First-principles data

Compound  Space group  Case  experimental value  Theory  V/N [Å³ per atom]
Be4Hg3S3Te4  R3m  -  -  PBEsol  23.3
AlNaSi  P4/nmm  (001)-plane biaxial strain: -2%  unstrained AlNaSi (P4/nmm): volume = 21.03 Å³/atom (diffraction)  PBEsol  19.9
Cu7Cd  Fm-3m  +1.5% uniaxial strain along [001]  -  PBEsol  12.5
LiZn2AlO4  I-42m  -  -  OFR2  10.9
Ga2Sn4S  C2/m  -  -  PET-OMat-S (machine-learned potential)  24.7
MgHg2STe2  I-4m2  (110)-plane biaxial strain: -1%  -  HSE06  31.3
hexagonal close-packed elemental lithium  -  -  volume = 21.34 Å³/atom (78 K, diffraction)  HSE12s  20.9
Eu2O2Te  P-3m1  -  Eu2O2Te (I4/mmm): volume = 19.88 Å³/atom (diffraction)  PBEsol  20.1